Relaxed structures from a DFT study of Pd on Ta's site in LiTaO3 (R3c)

They can include metastable forms and reference structures, such as a clean host or a free molecule. Learned potentials proposed many of the starting structures, and made any amorphous part.

A periodic cell (Li16O48PdTa15, charge -1), relaxed in r2SCAN with forces of up to 0.32 eV/Å left:
80
Lattice="5.1374 -8.8982 0 -5.1374 -8.8982 0 -5.1374 -2.9661 -9.201" pbc="T T T"
Li 0.012 -11.86 -9.145
Li -5.126 -11.833 -9.145
Li -7.685 -7.432 -9.147
Li -2.597 -7.422 -9.148
Ta -5.141 -14.826 -8.499
Ta -7.723 -10.39 -8.484
Ta -2.553 -10.391 -8.482
Ta -5.139 -5.908 -8.478
O -4.215 -19.467 -7.503
O -4.14 -16.142 -7.49
O -6.779 -15.032 -7.492
O -1.637 -15.023 -7.497
O -4.492 -13.302 -7.496
O -6.714 -11.692 -7.499
O -1.584 -11.71 -7.495
O -4.218 -10.594 -7.519
O -1.922 -8.861 -7.504
O -7.063 -8.837 -7.522
O -4.13 -7.255 -7.517
O -4.468 -4.41 -7.499
Li -2.543 -13.336 -6.857
Li -5.137 -8.894 -6.855
Li -2.588 -4.413 -6.853
Li -0.009 -8.917 -6.845
Pd 0.004 -11.866 -6.281
Ta -2.568 -16.321 -6.186
Ta -5.136 -11.861 -6.184
Ta -2.576 -7.414 -6.187
O -3.565 -17.63 -5.209
O -3.208 -14.775 -5.215
O -6.146 -13.184 -5.215
O -3.503 -12.062 -5.201
O -5.779 -10.327 -5.219
O -3.574 -8.737 -5.214
O -6.063 -7.615 -5.205
O -0.924 -7.631 -5.212
O -3.211 -5.893 -5.206
O -0.966 -13.155 -5.105
O -0.647 -10.379 -5.117
O -3.524 -3.146 -5.115
Li -2.574 -19.262 -4.601
Li -2.567 -10.395 -4.637
Li -5.123 -5.923 -4.609
Li 0.002 -5.932 -4.558
Ta -2.552 -13.349 -3.9
Ta -5.138 -8.896 -3.854
Ta -0.009 -8.911 -3.899
Ta -2.581 -4.43 -3.903
Li -0.006 -11.863 -3.483
O -1.645 -18.007 -2.904
O -1.577 -14.671 -2.894
O 0.923 -13.564 -2.902
O -4.212 -13.546 -2.906
O -1.937 -11.81 -2.898
O -4.135 -10.21 -2.894
O 1.013 -10.213 -2.902
O -1.641 -9.089 -2.894
O -4.496 -7.366 -2.901
O 0.651 -7.369 -2.915
O -1.569 -5.766 -2.911
O -1.911 -2.923 -2.899
Li -2.576 -7.402 -2.26
Li 2.574 -7.423 -2.256
Li 0.006 -2.955 -2.255
Ta -0.016 -14.79 -1.572
Ta -2.526 -10.391 -1.577
Ta 2.541 -10.417 -1.576
Ta 0 -5.929 -1.591
O -1.007 -16.154 -0.619
O -3.561 -11.683 -0.589
O 1.934 -8.865 -0.598
O -3.209 -8.838 -0.621
O -1.005 -7.242 -0.601
O -3.509 -6.128 -0.591
O 1.637 -6.143 -0.6
O -0.633 -4.399 -0.608
O -0.922 -1.69 -0.61
O -0.676 -13.328 -0.545
O 1.606 -11.714 -0.546
O -0.937 -10.54 -0.538

A periodic cell (Li16O48PdTa15, charge +1, atomic moments summing to 1.7 μB), relaxed in r2SCAN with forces of up to 0.32 eV/Å left:
80
Lattice="5.1374 -8.8982 0 -5.1374 -8.8982 0 -5.1374 -2.9661 -9.201" pbc="T T T"
Li -2.587 -16.314 -9.164
Li -5.121 -11.878 -9.169
Li -0.004 -11.858 -9.157
Li -2.564 -7.406 -9.172
Ta -5.147 -14.835 -8.493
Ta -7.717 -10.394 -8.47
Ta -2.563 -10.406 -8.483
Ta -5.133 -5.918 -8.473
O -4.24 -19.47 -7.487
O -4.119 -16.127 -7.512
O -6.783 -15.054 -7.526
O -1.627 -15.001 -7.498
O -4.513 -13.292 -7.533
O -6.712 -11.693 -7.504
O -1.568 -11.736 -7.517
O -4.211 -10.598 -7.52
O -1.907 -8.884 -7.503
O -7.065 -8.839 -7.525
O -4.133 -7.25 -7.511
O -4.454 -4.378 -7.503
Li -5.116 -17.779 -6.889
Li -2.605 -13.341 -6.918
Li -5.134 -8.909 -6.859
Li -2.559 -4.45 -6.868
Pd 0.024 -11.873 -6.255
Ta -2.548 -16.323 -6.194
Ta -5.132 -11.867 -6.19
Ta -2.575 -7.44 -6.197
O -3.58 -17.614 -5.221
O -3.14 -14.741 -5.232
O -6.128 -13.181 -5.213
O -0.85 -13.21 -5.176
O -3.464 -12.096 -5.23
O -0.684 -10.43 -5.19
O -5.762 -10.334 -5.223
O -3.569 -8.739 -5.212
O -0.911 -7.665 -5.23
O -6.053 -7.635 -5.219
O -3.178 -5.894 -5.226
O -3.451 -3.134 -5.23
Li -2.57 -19.253 -4.594
Li -2.595 -10.408 -4.577
Li -5.076 -6.003 -4.577
Li 0.007 -5.937 -4.595
Ta -5.141 -8.911 -3.876
Ta 0.021 -8.853 -3.861
Ta -2.586 -4.434 -3.91
Ta -2.635 -13.346 -3.841
O 0.892 -13.557 -2.957
O -1.656 -18.006 -2.93
O -1.584 -14.654 -2.921
O -4.242 -13.532 -2.896
O -1.917 -11.812 -2.935
O -4.131 -10.225 -2.91
O 0.992 -10.224 -2.944
O -1.638 -9.105 -2.936
O -4.498 -7.366 -2.922
O 0.653 -7.343 -2.91
O -1.583 -5.749 -2.895
O -1.927 -2.91 -2.926
Li 0.001 -11.869 -2.287
Li -2.584 -7.417 -2.284
Li 2.577 -7.423 -2.271
Li -0.016 -2.944 -2.26
Ta -0.007 -14.833 -1.588
Ta -2.562 -10.372 -1.581
Ta 2.577 -10.401 -1.59
Ta -0.032 -5.927 -1.538
O -1.014 -16.147 -0.63
O -0.641 -13.293 -0.628
O -3.564 -11.684 -0.6
O 1.564 -11.705 -0.627
O -0.922 -10.58 -0.622
O 1.934 -8.856 -0.626
O -3.204 -8.837 -0.623
O -1.009 -7.261 -0.594
O -3.515 -6.142 -0.594
O 1.622 -6.131 -0.593
O -0.65 -4.387 -0.588
O -0.922 -1.688 -0.617

A periodic cell (Li16O48PdTa15, charge +3), relaxed in r2SCAN with forces of up to 0.66 eV/Å left:
80
Lattice="5.1374 -8.8982 0 -5.1374 -8.8982 0 -5.1374 -2.9661 -9.201" pbc="T T T"
Li -7.703 -16.285 -9.191
Li -2.605 -16.33 -9.189
Li -5.121 -11.893 -9.183
Ta -5.145 -14.839 -8.508
Ta -7.709 -10.375 -8.5
Ta -2.589 -10.401 -8.493
Ta -5.152 -5.955 -8.502
O -4.226 -19.493 -7.463
O -4.112 -16.127 -7.526
O -6.78 -15.076 -7.531
O -1.622 -15.017 -7.479
O -4.532 -13.289 -7.536
O -6.749 -11.708 -7.48
O -1.568 -11.726 -7.478
O -4.224 -10.61 -7.524
O -1.913 -8.901 -7.477
O -7.076 -8.841 -7.532
O -4.12 -7.256 -7.532
O -4.475 -4.402 -7.476
Li -5.117 -17.776 -6.888
Li -2.606 -13.362 -6.898
Li -5.141 -8.911 -6.857
Li -2.556 -4.477 -6.903
Pd -0.005 -11.886 -6.271
Ta -2.563 -16.33 -6.187
Ta -5.141 -11.868 -6.191
Ta -2.576 -7.436 -6.2
O -3.205 -5.856 -5.252
O -3.607 -17.641 -5.241
O -3.181 -14.772 -5.219
O -6.163 -13.179 -5.208
O -0.935 -13.173 -5.185
O -3.48 -12.1 -5.231
O -0.692 -10.416 -5.218
O -5.765 -10.335 -5.229
O -3.59 -8.726 -5.219
O -0.933 -7.651 -5.213
O -6.072 -7.64 -5.211
O -3.564 -3.137 -5.186
Li -2.566 -19.24 -4.59
Li -5.134 -14.836 -4.61
Li -2.607 -10.405 -4.598
Li -5.107 -5.974 -4.597
Ta -2.607 -13.359 -3.871
Ta -5.142 -8.906 -3.869
Ta 0.003 -8.872 -3.88
Ta -2.544 -4.485 -3.873
O 0.998 -10.24 -2.954
O -1.66 -18.021 -2.927
O -1.579 -14.677 -2.921
O -4.226 -13.559 -2.893
O 0.906 -13.556 -2.948
O -1.924 -11.814 -2.942
O -4.132 -10.227 -2.919
O -1.645 -9.114 -2.938
O -4.502 -7.364 -2.921
O 0.641 -7.373 -2.897
O -1.574 -5.785 -2.889
O -1.926 -2.929 -2.931
Li -5.132 -11.852 -2.309
Li -0.013 -11.869 -2.307
Li -2.596 -7.434 -2.298
Li 2.574 -7.443 -2.306
Ta -0.028 -14.842 -1.59
Ta -2.57 -10.376 -1.59
Ta 2.571 -10.406 -1.597
Ta 0.002 -5.944 -1.541
O -1.003 -16.163 -0.594
O -0.651 -13.3 -0.638
O -3.579 -11.679 -0.602
O 1.562 -11.714 -0.633
O -0.927 -10.589 -0.628
O 1.939 -8.863 -0.619
O -3.211 -8.838 -0.621
O -1 -7.265 -0.58
O -3.522 -6.15 -0.596
O 1.642 -6.136 -0.58
O -0.656 -4.403 -0.598
O -0.928 -1.682 -0.597
Li -5.133 -8.902 -0.009

A periodic cell (Li16O48PdTa15, charge +3, atomic moments summing to 3.4 μB), relaxed in r2SCAN with forces of up to 0.28 eV/Å left:
80
Lattice="5.1374 -8.8982 0 -5.1374 -8.8982 0 -5.1374 -2.9661 -9.201" pbc="T T T"
Li -7.681 -16.295 -9.182
Li -2.594 -16.328 -9.173
Li -5.119 -11.888 -9.168
Ta -5.13 -14.829 -8.508
Ta -7.725 -10.384 -8.477
Ta -2.555 -10.403 -8.48
Ta -5.133 -5.915 -8.484
O -4.278 -19.457 -7.527
O -4.097 -16.115 -7.521
O -6.762 -15.086 -7.519
O -1.607 -14.985 -7.468
O -4.539 -13.283 -7.526
O -1.565 -11.779 -7.525
O -6.761 -11.696 -7.468
O -4.215 -10.601 -7.515
O -1.9 -8.907 -7.472
O -7.072 -8.84 -7.515
O -4.119 -7.245 -7.51
O -4.43 -4.365 -7.518
Li -5.101 -17.742 -6.938
Li -7.666 -13.41 -6.941
Li -2.645 -13.35 -6.925
Li -5.147 -8.908 -6.869
Pd -0.005 -11.869 -6.322
Ta -2.551 -16.314 -6.204
Ta -5.141 -11.845 -6.202
Ta -2.583 -7.434 -6.211
O -3.613 -17.61 -5.234
O -3.15 -14.741 -5.225
O -0.864 -13.225 -5.202
O -6.197 -13.148 -5.209
O -3.501 -12.106 -5.222
O -0.746 -10.445 -5.211
O -5.76 -10.315 -5.218
O -3.587 -8.726 -5.209
O -0.929 -7.687 -5.205
O -6.072 -7.636 -5.198
O -3.163 -5.863 -5.237
O -3.541 -3.031 -5.194
Li -2.54 -19.193 -4.572
Li -5.132 -14.826 -4.622
Li -2.652 -10.412 -4.569
Li -5.071 -5.996 -4.574
Ta -5.136 -8.9 -3.861
Ta -2.659 -13.355 -3.837
Ta 0.044 -8.816 -3.831
Ta -2.526 -4.532 -3.829
O 0.901 -13.537 -2.974
O -1.905 -11.803 -2.97
O 1.002 -10.239 -2.958
O -1.653 -18.009 -2.918
O -1.578 -14.645 -2.916
O -4.251 -13.538 -2.873
O -4.122 -10.22 -2.911
O -1.612 -9.112 -2.928
O -4.488 -7.352 -2.926
O 0.683 -7.34 -2.875
O -1.563 -5.811 -2.866
O -1.939 -2.93 -2.936
Li -2.532 -16.319 -2.274
Li -0.005 -11.869 -2.297
Li -2.588 -7.451 -2.264
Li -0.011 -2.94 -2.282
Ta -0.01 -14.832 -1.59
Ta -2.554 -10.381 -1.581
Ta 2.586 -10.405 -1.584
Ta 0.003 -5.932 -1.494
O -1.01 -16.145 -0.624
O -0.634 -13.289 -0.634
O -3.554 -11.689 -0.593
O 1.577 -11.709 -0.619
O -0.911 -10.588 -0.625
O 1.944 -8.862 -0.611
O -3.184 -8.837 -0.636
O -0.987 -7.261 -0.559
O -3.509 -6.141 -0.601
O 1.654 -6.126 -0.561
O -0.652 -4.395 -0.569
O -0.91 -1.698 -0.629
Li -5.125 -8.894 -0.033

A periodic cell (Li16O48PdTa15, charge -2, atomic moments summing to 1 μB), relaxed in r2SCAN with forces of up to 0.23 eV/Å left:
80
Lattice="5.1374 -8.8982 0 -5.1374 -8.8982 0 -5.1374 -2.9661 -9.201" pbc="T T T"
Li -5.133 -11.828 -9.155
Li -7.667 -7.431 -9.155
Li -2.599 -7.433 -9.155
Li 0.009 -11.893 -9.085
Ta -5.14 -14.831 -8.495
Ta -7.733 -10.393 -8.48
Ta -2.546 -10.397 -8.473
Ta -5.117 -5.932 -8.494
O -4.357 -4.489 -7.631
O -4.206 -19.455 -7.509
O -4.142 -16.149 -7.491
O -6.779 -15.035 -7.496
O -1.625 -15.03 -7.493
O -4.487 -13.307 -7.493
O -6.707 -11.692 -7.5
O -1.595 -11.733 -7.532
O -4.219 -10.593 -7.516
O -1.91 -8.869 -7.494
O -7.062 -8.838 -7.518
O -4.121 -7.296 -7.53
Li -5.135 -8.899 -6.87
Li -2.595 -4.416 -6.854
Li -2.516 -13.338 -6.849
Li -0.009 -8.948 -6.809
Pd -0.001 -11.874 -6.279
Ta -2.571 -16.315 -6.187
Ta -5.134 -11.864 -6.182
Ta -2.57 -7.41 -6.182
O -3.572 -17.619 -5.206
O -3.21 -14.773 -5.219
O -6.141 -13.187 -5.218
O -3.504 -12.056 -5.202
O -5.781 -10.327 -5.216
O -3.574 -8.73 -5.205
O -6.064 -7.616 -5.202
O -0.93 -7.572 -5.197
O -3.225 -5.888 -5.218
O -0.985 -13.179 -5.099
O -3.506 -3.15 -5.096
O -0.731 -10.252 -5.048
Li -2.59 -10.381 -4.59
Li 2.544 -10.362 -4.602
Li -5.126 -5.913 -4.61
Li 0.007 -5.916 -4.524
Ta -2.539 -13.345 -3.904
Ta -5.142 -8.891 -3.857
Ta -0.045 -8.915 -3.899
Ta -2.587 -4.417 -3.906
Li -0.007 -11.838 -3.54
O -1.643 -18.001 -2.899
O -1.585 -14.674 -2.875
O 0.915 -13.563 -2.903
O -4.213 -13.538 -2.922
O -1.926 -11.791 -2.918
O -4.128 -10.204 -2.908
O 1.014 -10.209 -2.906
O -4.497 -7.364 -2.902
O 0.661 -7.338 -2.917
O -1.571 -5.765 -2.923
O -1.905 -2.923 -2.891
O -1.641 -9.042 -2.814
Li -2.573 -7.383 -2.235
Li 2.549 -7.418 -2.243
Li 0.019 -2.969 -2.243
Ta -0.017 -14.794 -1.57
Ta -2.529 -10.391 -1.572
Ta 2.539 -10.416 -1.575
Ta 0.008 -5.944 -1.609
O -3.56 -11.737 -0.664
O -0.998 -16.16 -0.614
O -3.223 -8.852 -0.603
O 1.924 -8.861 -0.608
O -1.006 -7.242 -0.604
O -3.502 -6.128 -0.604
O 1.644 -6.145 -0.604
O -0.647 -4.412 -0.641
O -0.928 -1.696 -0.618
O -0.674 -13.333 -0.541
O 1.604 -11.715 -0.544
O -0.942 -10.549 -0.527

A periodic cell (Li16O48PdTa15, atomic moments summing to 0.9 μB), relaxed in r2SCAN with forces of up to 0.39 eV/Å left:
80
Lattice="5.1374 -8.8982 0 -5.1374 -8.8982 0 -5.1374 -2.9661 -9.201" pbc="T T T"
Li -2.565 -16.321 -9.173
Li -5.123 -11.863 -9.172
Li -2.571 -7.409 -9.177
Li 0.004 -11.863 -9.125
Ta -5.139 -14.832 -8.486
Ta -7.71 -10.385 -8.479
Ta -2.565 -10.386 -8.48
Ta -5.138 -5.929 -8.479
O -4.215 -19.477 -7.493
O -4.132 -16.147 -7.517
O -6.781 -15.038 -7.521
O -1.641 -15.027 -7.516
O -4.493 -13.297 -7.525
O -6.711 -11.702 -7.511
O -1.571 -11.71 -7.495
O -4.215 -10.592 -7.521
O -1.917 -8.855 -7.522
O -7.06 -8.842 -7.527
O -4.129 -7.255 -7.519
O -4.475 -4.406 -7.499
Li -2.554 -13.34 -6.866
Li -5.135 -8.899 -6.867
Li 0 -8.914 -6.859
Li -2.583 -4.437 -6.864
Pd 0.004 -11.872 -6.262
Ta -2.562 -16.32 -6.186
Ta -5.136 -11.866 -6.185
Ta -2.57 -7.424 -6.188
O -3.569 -17.628 -5.218
O -3.189 -14.77 -5.23
O -6.15 -13.182 -5.222
O -0.961 -13.187 -5.184
O -3.496 -12.073 -5.214
O -0.664 -10.362 -5.195
O -5.776 -10.329 -5.226
O -3.571 -8.741 -5.222
O -6.054 -7.622 -5.22
O -0.919 -7.638 -5.226
O -3.198 -5.886 -5.223
O -3.505 -3.14 -5.186
Li -2.563 -10.4 -4.597
Li 2.558 -10.365 -4.59
Li -5.112 -5.927 -4.604
Li 0.004 -5.933 -4.568
Ta -2.554 -13.34 -3.893
Ta -5.137 -8.9 -3.879
Ta -0.004 -8.922 -3.899
Ta -2.586 -4.439 -3.896
O -1.646 -17.999 -2.919
O -1.565 -14.673 -2.919
O -4.202 -13.557 -2.918
O 0.919 -13.555 -2.915
O -1.921 -11.812 -2.915
O -4.135 -10.221 -2.914
O 1.01 -10.22 -2.914
O -1.651 -9.104 -2.925
O -4.487 -7.366 -2.922
O 0.635 -7.376 -2.923
O -1.57 -5.755 -2.913
O -1.916 -2.912 -2.928
Li 0.002 -11.863 -2.289
Li -2.568 -7.409 -2.279
Li 2.559 -7.421 -2.279
Li 0.008 -2.969 -2.276
Ta -0.009 -14.839 -1.584
Ta -2.564 -10.373 -1.582
Ta 2.581 -10.395 -1.583
Ta 0 -5.938 -1.59
O -1.001 -16.162 -0.615
O -0.645 -13.298 -0.625
O -3.564 -11.687 -0.601
O 1.572 -11.709 -0.622
O -0.919 -10.579 -0.618
O 1.943 -8.861 -0.607
O -3.213 -8.841 -0.62
O -1.005 -7.25 -0.608
O -3.508 -6.142 -0.599
O 1.642 -6.147 -0.61
O -0.631 -4.399 -0.617
O -0.913 -1.686 -0.612

A periodic cell (Li16O48PdTa15, charge +2, atomic moments summing to 2.5 μB), relaxed in r2SCAN with forces of up to 0.16 eV/Å left:
80
Lattice="5.1374 -8.8982 0 -5.1374 -8.8982 0 -5.1374 -2.9661 -9.201" pbc="T T T"
Li -7.683 -16.288 -9.161
Li -2.597 -16.314 -9.162
Li -5.117 -11.894 -9.16
Ta -5.138 -14.831 -8.502
Ta -7.723 -10.382 -8.482
Ta -2.563 -10.403 -8.477
Ta -5.13 -5.918 -8.477
O -4.282 -19.45 -7.531
O -4.097 -16.112 -7.52
O -6.769 -15.087 -7.527
O -1.609 -14.986 -7.479
O -4.543 -13.282 -7.53
O -1.564 -11.783 -7.527
O -6.765 -11.694 -7.472
O -4.213 -10.6 -7.514
O -1.899 -8.906 -7.48
O -7.07 -8.841 -7.518
O -4.124 -7.244 -7.507
O -4.423 -4.36 -7.529
Li -5.1 -17.727 -6.924
Li -7.663 -13.415 -6.934
Li -2.65 -13.356 -6.93
Li -5.135 -8.902 -6.849
Pd -0.001 -11.867 -6.316
Ta -2.54 -16.322 -6.195
Ta -5.147 -11.846 -6.193
Ta -2.581 -7.443 -6.193
O -3.599 -17.609 -5.228
O -3.144 -14.741 -5.23
O -6.196 -13.156 -5.219
O -0.853 -13.231 -5.2
O -3.503 -12.109 -5.222
O -0.757 -10.44 -5.211
O -5.766 -10.321 -5.217
O -3.579 -8.734 -5.21
O -0.913 -7.686 -5.224
O -6.056 -7.631 -5.21
O -3.166 -5.87 -5.232
O -3.527 -3.022 -5.204
Li -2.536 -19.185 -4.558
Li -5.131 -14.832 -4.63
Li -2.66 -10.406 -4.562
Li -5.064 -6.004 -4.571
Ta -5.137 -8.898 -3.869
Ta -2.652 -13.354 -3.838
Ta 0.038 -8.82 -3.835
Ta -2.523 -4.526 -3.836
O 0.903 -13.537 -2.974
O -1.902 -11.804 -2.972
O 1 -10.24 -2.968
O -1.653 -18.008 -2.921
O -1.58 -14.648 -2.917
O -4.251 -13.536 -2.875
O -4.126 -10.221 -2.912
O -1.62 -9.105 -2.932
O -4.491 -7.352 -2.926
O 0.684 -7.34 -2.879
O -1.561 -5.813 -2.872
O -1.936 -2.935 -2.933
Li -2.529 -16.324 -2.266
Li 0 -11.864 -2.278
Li -2.592 -7.45 -2.268
Li -0.014 -2.932 -2.268
Ta -0.015 -14.832 -1.588
Ta -2.554 -10.375 -1.586
Ta 2.575 -10.404 -1.587
Ta 0.004 -5.934 -1.494
O -1.012 -16.148 -0.628
O -0.638 -13.292 -0.634
O -3.557 -11.687 -0.604
O 1.567 -11.707 -0.628
O -0.916 -10.587 -0.627
O 1.941 -8.863 -0.613
O -3.187 -8.834 -0.638
O -0.986 -7.263 -0.563
O -3.51 -6.137 -0.603
O 1.655 -6.123 -0.564
O -0.652 -4.399 -0.573
O -0.918 -1.705 -0.63
Li -5.13 -8.902 -0.026

A periodic cell (Li16O48PdTa15, charge -4, atomic moments summing to 1 μB), relaxed in r2SCAN with forces of up to 0.28 eV/Å left:
80
Lattice="5.1374 -8.8982 0 -5.1374 -8.8982 0 -5.1374 -2.9661 -9.201" pbc="T T T"
Li -2.598 -7.459 -9.197
Li -7.649 -7.421 -9.196
Li 0.019 -11.89 -8.875
Ta -5.141 -14.832 -8.48
Ta -7.71 -10.371 -8.484
Ta -2.57 -10.394 -8.474
Ta -5.109 -5.954 -8.501
O -4.299 -4.527 -7.728
O -4.193 -19.346 -7.631
O -1.674 -11.756 -7.627
O -4.149 -16.165 -7.52
O -6.782 -15.016 -7.519
O -1.647 -15.048 -7.507
O -4.468 -13.309 -7.52
O -6.686 -11.703 -7.51
O -4.238 -10.573 -7.52
O -7.026 -8.832 -7.529
O -1.92 -8.833 -7.526
O -4.128 -7.312 -7.532
Li -5.133 -8.898 -6.909
Li -2.394 -13.326 -6.798
Li -0.059 -9.054 -6.785
Li -2.672 -4.32 -6.789
Ta -2.593 -16.299 -6.194
Ta -5.13 -11.898 -6.186
Pd 0 -11.867 -6.182
Ta -2.545 -7.392 -6.178
O -3.566 -17.649 -5.226
O -3.279 -14.826 -5.212
O -1.105 -13.416 -5.166
O -6.071 -13.221 -5.21
O -3.488 -12.053 -5.211
O -5.767 -10.34 -5.214
O -0.859 -10.051 -5.155
O -3.573 -8.715 -5.208
O -6.075 -7.628 -5.206
O -0.924 -7.503 -5.205
O -3.235 -5.887 -5.224
O -3.266 -3.169 -5.166
Li -2.595 -10.381 -4.588
Li 2.543 -10.378 -4.617
Li -5.121 -5.924 -4.615
Li 0.009 -5.918 -4.462
Ta -2.486 -13.348 -3.92
Ta -0.041 -8.955 -3.92
Ta -5.145 -8.895 -3.894
Ta -2.605 -4.381 -3.907
O -4.235 -13.56 -2.953
O -1.644 -17.993 -2.915
O 0.895 -13.544 -2.914
O -1.896 -11.791 -2.925
O 1.013 -10.259 -2.926
O -4.133 -10.213 -2.929
O -4.489 -7.37 -2.923
O 0.659 -7.338 -2.939
O -1.56 -5.79 -2.945
O -1.595 -14.694 -2.831
O -1.641 -9.053 -2.802
O -1.874 -2.931 -2.846
Li 0.003 -11.861 -2.322
Li -2.519 -7.36 -2.223
Li 2.5 -7.398 -2.227
Li 0.04 -3.026 -2.235
Ta 0.007 -5.936 -1.667
Ta -0.006 -14.847 -1.579
Ta -2.569 -10.369 -1.586
Ta 2.574 -10.384 -1.584
O -3.558 -11.772 -0.714
O 1.891 -8.843 -0.664
O -1.004 -7.253 -0.653
O -3.458 -6.109 -0.67
O -0.647 -4.407 -0.669
O -0.978 -16.162 -0.603
O -0.64 -13.302 -0.605
O 1.568 -11.708 -0.607
O -0.921 -10.591 -0.598
O -3.226 -8.866 -0.605
O 1.651 -6.15 -0.65
O -0.936 -1.681 -0.608
Li -0.017 -8.848 -0.005

A periodic cell (Li16O48PdTa15, charge +3), relaxed in r2SCAN with forces of up to 0.42 eV/Å left:
80
Lattice="5.1374 -8.8982 0 -5.1374 -8.8982 0 -5.1374 -2.9661 -9.201" pbc="T T T"
Li -7.685 -16.267 -9.147
Li -2.692 -16.338 -9.133
Li -5.095 -11.931 -9.129
Ta -5.255 -6.164 -8.644
Ta -5.147 -14.826 -8.475
Ta -7.67 -10.38 -8.474
Ta -2.566 -10.348 -8.498
O -1.705 -15.081 -7.583
O -4.214 -19.286 -7.474
O -4.137 -16.122 -7.497
O -6.794 -15.045 -7.517
O -4.512 -13.278 -7.522
O -6.741 -11.702 -7.451
O -1.465 -11.635 -7.532
O -4.201 -10.597 -7.516
O -7.058 -8.849 -7.514
O -1.922 -8.846 -7.502
O -4.152 -7.253 -7.514
Li -2.541 -13.33 -6.954
O -4.722 -4.644 -6.991
Li -5.158 -17.674 -6.878
Li -5.141 -8.914 -6.803
Li -7.523 -13.402 -6.744
Pd 0.11 -11.691 -6.308
Ta -2.55 -16.292 -6.175
Ta -5.091 -11.845 -6.179
Ta -2.592 -7.419 -6.18
O -0.497 -13.537 -5.89
O -3.583 -17.591 -5.208
O -3.127 -14.712 -5.213
O -6.15 -13.145 -5.204
O -3.404 -12.104 -5.237
O -5.735 -10.327 -5.213
O -0.672 -10.327 -5.188
O -3.57 -8.726 -5.205
O -6.054 -7.627 -5.215
O -0.93 -7.633 -5.212
O -3.149 -5.847 -5.216
O -3.504 -3.003 -5.148
Li -5.187 -14.851 -4.71
Li -2.526 -19.177 -4.577
Li -2.579 -10.401 -4.561
Li -5.047 -6.043 -4.474
Ta -5.133 -8.897 -3.87
Ta -0.007 -8.886 -3.904
Ta -2.742 -13.341 -3.778
Ta -2.545 -4.45 -3.837
O -1.536 -14.598 -2.999
O -1.633 -18.019 -2.898
O 0.915 -13.52 -2.941
O -1.941 -11.82 -2.928
O -4.12 -10.207 -2.899
O 1.012 -10.216 -2.934
O -1.632 -9.1 -2.892
O -4.507 -7.338 -2.936
O 0.681 -7.342 -2.925
O -1.573 -5.786 -2.897
O -1.898 -2.917 -2.888
O -4.3 -13.492 -2.825
Li -2.482 -16.321 -2.324
Li -5.163 -11.764 -2.349
Li -0.029 -11.842 -2.267
Li -2.635 -7.42 -2.308
Ta 0.004 -14.788 -1.591
Ta -2.567 -10.358 -1.558
Ta 2.555 -10.398 -1.57
Ta -0.011 -6.076 -1.591
O -1.056 -16.106 -0.685
O -0.649 -13.281 -0.618
O 1.55 -11.704 -0.619
O -0.932 -10.583 -0.614
O -3.256 -8.868 -0.551
O 1.948 -8.858 -0.593
O -0.994 -7.338 -0.591
O -3.502 -6.167 -0.619
O 1.612 -6.105 -0.589
O -0.747 -4.502 -0.616
O -0.923 -1.69 -0.553
O -3.618 -11.656 -0.539
Li -0.071 -17.728 -0.219

A periodic cell (Li16O48PdTa15, charge +3, atomic moments summing to 1.7 μB), relaxed in r2SCAN with forces of up to 0.24 eV/Å left:
80
Lattice="5.1374 -8.8982 0 -5.1374 -8.8982 0 -5.1374 -2.9661 -9.201" pbc="T T T"
Li -7.672 -16.277 -9.13
Li -2.683 -16.335 -9.13
Li -5.095 -11.922 -9.132
Ta -5.248 -6.124 -8.625
Ta -5.146 -14.821 -8.48
Ta -7.706 -10.37 -8.461
Ta -2.558 -10.366 -8.482
O -4.269 -19.293 -7.551
O -1.699 -15.069 -7.57
O -4.132 -16.113 -7.497
O -6.78 -15.057 -7.504
O -4.521 -13.272 -7.524
O -1.501 -11.678 -7.53
O -4.21 -10.592 -7.513
O -7.054 -8.845 -7.507
O -1.921 -8.845 -7.52
O -4.157 -7.238 -7.499
O -6.781 -11.699 -7.43
O -4.683 -4.605 -7.018
Li -5.151 -17.655 -6.921
Li -2.545 -13.346 -6.945
Li -5.143 -8.911 -6.813
Li -2.429 -4.535 -6.772
Pd 0.054 -11.672 -6.313
Ta -2.549 -16.305 -6.184
Ta -5.114 -11.84 -6.191
Ta -2.602 -7.437 -6.189
O -0.424 -13.543 -5.878
O -3.6 -17.605 -5.212
O -3.135 -14.725 -5.203
O -6.164 -13.148 -5.205
O -3.435 -12.116 -5.233
O -0.753 -10.358 -5.195
O -5.739 -10.326 -5.202
O -3.582 -8.734 -5.208
O -0.927 -7.708 -5.222
O -6.063 -7.628 -5.206
O -3.118 -5.873 -5.196
O -3.499 -2.936 -5.193
Li -5.18 -14.866 -4.772
Li -2.506 -19.154 -4.546
Li -2.654 -10.398 -4.541
Li -5.026 -6.029 -4.49
Ta -5.136 -8.889 -3.866
Ta -2.762 -13.347 -3.772
Ta 0.032 -8.857 -3.845
Ta -2.503 -4.503 -3.815
O -1.537 -14.588 -2.998
O 0.928 -13.51 -2.968
O -1.93 -11.811 -2.966
O -1.633 -18.014 -2.893
O -4.119 -10.201 -2.893
O 1.01 -10.227 -2.931
O -1.612 -9.099 -2.891
O -4.499 -7.334 -2.934
O 0.709 -7.335 -2.899
O -1.558 -5.823 -2.88
O -1.914 -2.925 -2.9
O -4.306 -13.49 -2.805
Li -2.461 -16.307 -2.296
Li -0.024 -11.852 -2.273
Li -5.177 -11.756 -2.343
Li -2.626 -7.441 -2.296
Ta 0.006 -14.785 -1.597
Ta -2.562 -10.365 -1.561
Ta 2.553 -10.399 -1.569
Ta 0.003 -6.061 -1.539
O -1.052 -16.097 -0.688
O -0.642 -13.272 -0.63
O 1.558 -11.703 -0.613
O -0.924 -10.582 -0.613
O -3.231 -8.863 -0.579
O 1.951 -8.855 -0.592
O -0.985 -7.323 -0.567
O -3.496 -6.147 -0.63
O 1.631 -6.098 -0.572
O -0.741 -4.487 -0.601
O -0.915 -1.699 -0.58
O -3.596 -11.655 -0.53
Li -5.197 -8.834 -0.262
